Q: What does r2SCAN meta-GGA give for ReWSe4 (P-6m2)?
A: The net magnetic moment is 0.16 μB/atom.

Task: estimate the r2SCAN meta-GGA result for LiAlMnO4 (Pnma).
Answer: net magnetic moment 0.43 μB/atom

Q: What does WC give for Fe2Ni (I4/mmm)?
A: The net magnetic moment is 1.86 μB/atom.

Task: estimate the r²SCAN+rVV10 result for CoNi2 (P-3m1) (strained +6.75% in shear between [1-100] and [0001]).
Answer: net magnetic moment 1.07 μB/atom

In experiments on unstrained PtFe (P4/mmm), the net moment is 1.7 μB/atom.
Q: What does GGA-PBE give for L10 PtFe ((110)-plane biaxial strain: -4.5%) (remark: not the ground state)?
A: The net magnetic moment is 0.00 μB/atom.

Q: What does GGA-PBEsol give for an ultrathin sheet of VSnSe4 (in-plane uniaxial ε = -1%, ⊥ shortest lattice translation) (remark: doubtful)?
A: The net magnetic moment is 0.11 μB/atom.

Q: What does GGA-PBEsol give for PdNi (Pm-3m)?
A: The net magnetic moment is 0.51 μB/atom.

Q: What does revPBE give for CoCuIn2 (P-6m2) (at 12 GPa)?
A: The net magnetic moment is 0.14 μB/atom.

Task: estimate the r2SCAN meta-GGA result for MnBi2VO6 (C2/c).
Answer: net magnetic moment 0.60 μB/atom

Q: What does DFT-LDA give for MnFe2Co4Ni5 (Pmmm) (+2.4% [001] uniaxial strain)?
A: The net magnetic moment is 1.26 μB/atom.

Q: What does r2SCAN meta-GGA give for Mg6CuMnO8 (P4/mmm)?
A: The net magnetic moment is 0.25 μB/atom.

Task: estimate the r2SCAN meta-GGA result for LiVNBr (P-6m2) (at 4 GPa).
Answer: net magnetic moment 0.25 μB/atom